First-principles data

wurtzite GaAs [P6$_3$mc, hexagonal] by GGA-PBE -> volume per atom 24.2 A^3/atom; vs experimental value: GaAs (F-43m): volume = 22.59 Å³/atom (diffraction)
SiGe [R$\bar{3}$m, rhombohedral] by GFN1-xTB (tight binding) -> min. optical phonon freq. at Γ (imag. as negative) 69.94 cm-1
TaNbTe$_5$ [Pm, monoclinic], at 8 GPa by SCAN (remark: doubtful) -> mean density of states in a window of roughly ±0.2 eV centred on E$_F$ 0.580 states/eV per atom
PbRuO$_3$ [Pm$\bar{3}$m, cubic] by optB88-vdW -> total magnetic moment per atom 0.25 μ_B/atom